Y₂InN₃ (P3̄m1)
functional: PBEsol
lattice constant a: 3.417 Å
lattice constant c: 8.116 Å
density: 6.770 g/cm³
mean distance to the nearest neighbour: 2.384 Å
shortest distance from In to its first shell of neighbours: 2.375 Å
longest distance from In to its first shell of neighbours: 2.375 Å

MoW₃S₈, sheet
functional: LAK
mean electron effective mass: 0.35 m_e

Nb₃CN₂ (C2/m), uniaxially strained by +2.4% along [001]
functional: PET-MAD-S 1.6 (machine-learned potential)
energy relative to the unstrained cell: 5.961 meV/atom
uniaxial stress, positive in tension: 7.223 GPa

SnTiS₂Se₂, sheet
functional: LDA
density of states within about 0.2 eV of the Fermi level: 0.239 states/eV per atom

In2SeS, sheet
functional: HSE03
remark: doubtful
ionization energy: 6.64 eV

Pb₄Sn₃Se₇ (R3̄m)
functional: LDA
lattice constant a: 4.228 Å
lattice constant c: 72.55 Å
density: 7.706 g/cm³
mean distance to the nearest neighbour: 2.976 Å
shortest distance from Se to its first shell of neighbours: 2.952 Å
longest distance from Se to its first shell of neighbours: 3.020 Å

simple cubic germanium
functional: SCAN
remark: doubtful
density of states within about 0.2 eV of the Fermi level: 0.448 states/eV per atom
mean Fermi velocity: 14.86 10⁵ m/s

VC (P-6m2), -1% biaxial strain in the (0001) plane
functional: PBEsol
lowest optical phonon at the zone centre (negative if imaginary): 513.8 cm⁻¹

MnFeCoIn (F4̄3m)
functional: PBEsol
volume: 13.0 Å³/atom

ScHf2Nb (Pmm2)
functional: PBE
remark: without LO-TO splitting
highest zone-center phonon frequency: 197 cm-1

rocksalt ytterbium(II) selenide, ε_biax = +1% in the (001) plane
functional: TPSS
remark: 4f levels left out
energy relative to the unstrained cell: 2.207 meV/atom
mean in-plane stress, positive in tension: 1.364 GPa

TiSiC₂ (P6₃mc), ε_biax = +1.5% in the (0001) plane
functional: PET-MAD-S 1.6 (machine-learned potential)
lowest optical phonon at the zone centre (negative if imaginary): 126.8 cm⁻¹

cubic calcium titanium trioxide
functional: PBEsol
mean electron effective mass: 0.52 m_e

SrPbTi₂O₆ (I4̄2m)
functional: PBE
remark: doubtful
hole mass (harmonic mean over directions): 1.132 m_e

In₂B₃N₅ (Imm2)
functional: PBE+D3
formation energy: -0.24 eV/atom

germanium(II) telluride, sheet, biaxial strain ε∥ = +1%
functional: r²SCAN
lowest optical phonon at the zone centre (negative if imaginary): 61.80 cm⁻¹

Rb2Ni2Si2O7 (P-31m)
functional: PBE+U
net magnetic moment: 0.00 μB/atom

cobaltous fluoride (P4₂/mnm), lattice fixed to that of MnF₂
functional: PBE+U
net magnetic moment: 0.00 μB/atom

Pt2Si (I4/mmm)
functional: CHGNet 0.3.0 (machine-learned potential)
remark: doubtful
volume: 15.8 Å³/atom
observed: volume 15.49 Å³/atom (diffraction)

LiS4Br, sheet
functional: PBEsol
mean distance to the nearest neighbour: 2.152 Å
height between the outermost atoms: 7.107 Å
lattice constant a: 3.604 Å
mean distance from the S site to its first shell of neighbours: 1.954 Å

rocksalt columbium carbide (Fm3̄m)
functional: r²SCAN
volume: 11.4 Å³/atom
observed: volume 11.16 Å³/atom (diffraction)

γ′-tetracobalt nitride
functional: PET-OMat-S (machine-learned potential)
lowest optical phonon at the zone centre (negative if imaginary): 106.5 cm⁻¹

Pb₇GeO₈ (Cm)
functional: rev-vdW-DF2
shortest distance from Ge to its first shell of neighbours: 1.891 Å
longest distance from Ge to its first shell of neighbours: 1.952 Å

anatase titanium(IV) oxide
functional: PBE0
calculated band gap: 4.34 eV
observed: band gap 3.2 eV (anatase)

SnGe4Te5 (Cm), +2.4% biaxial strain in the (001) plane, other dimensions held
functional: HSE06@PBE
remark: doubtful: the step to a band edge, which was taken from another method's bands, may not hold here
calculated smallest direct gap: 0.910 eV

Hg₂SSe (P4̄m2), lattice fixed to that of Cd₂SSe
functional: PBEsol
shear modulus (Hill average): 11.83 GPa
Young's modulus (Hill average): 33.43 GPa
elastic constant C11: 87.91 GPa
elastic constant C12: 44.33 GPa
elastic constant C13: 59.04 GPa
elastic constant C33: 73.02 GPa

HfTaTi2O8 (Pmmm), -1% biaxial strain in the (001) plane
functional: r²SCAN
longest distance from Ti to its first shell of neighbours: 2.041 Å
strain normal to the (001) plane: 0.456 %

Ru₉Pt (P6̄m2), ε_biax = -1% in the (101̄0) plane
functional: PET-MAD-S 1.6 (machine-learned potential)
energy relative to the unstrained cell: 4.739 meV/atom
mean in-plane stress, positive in tension: -5.630 GPa

CoCu (C2/m), uniaxially strained by +1.6% along [100]
functional: PBE
calculated band gap: 0.00 eV

diantimony trisulfide, sheet
functional: optB88-vdW
mean in-plane Young's modulus of the sheet: 70.32 N/m

Y₃ScO₆ (R3), ε_biax = +1% in the (101̄0) plane
functional: LDA
calculated band gap: 4.52 eV

CaIn2Se4 (Aem2)
functional: PBEsol
volume: 27.9 Å³/atom